Calculated properties

When BeSiN2 (Pna21) is measured, the volume is 8.36 Å³/atom (diffraction). At the PET-OMAD-S (machine-learned potential) level, orthorhombic BeSiN2 (Pna21) shows an average volume per atom of 8.3 A^3/atom. When BeO (P42/mnm) is measured, the volume is 6.97 Å³/atom (diffraction). At the HSE06 level, beta-beryllium oxide shows an average volume per atom of 7.1 A^3/atom.